Computed values

In experiments on KTh2(PO4)3 (C2/c), the volume is 13.34 Å³/atom (diffraction). r2SCAN gives monoclinic KTh2(PO4)3 in C2/c a volume per atom of 13 Å^3/atom.

r2SCAN+rVV10 gives orthorhombic NiBi in Pmma a volume per atom of 20 Å^3/atom.

In experiments on Y2O3 (Ia-3), the volume is 14.90 Å³/atom (295 K, diffraction). r2SCAN predicts that rhombohedral Y2O3 in R-3c has a volume per atom of 15 Å^3/atom.

PBEsol predicts that orthorhombic Ni3As2 in Pnma has a volume per atom of 13 Å^3/atom.

r2SCAN+rVV10 predicts that tetragonal K2BaSiTe4 in I-42m has a volume per atom of 36 Å^3/atom.

HSE06 gives orthorhombic Li2MgSiTe4 in Pmn2_1 a volume per atom of 30 Å^3/atom.

r2SCAN gives rhombohedral Ni2Ga3Sb in R3m a volume per atom of 16 Å^3/atom.

r2SCAN predicts that trigonal CaZn2N2 in P-3m1 has a volume per atom of 12 Å^3/atom.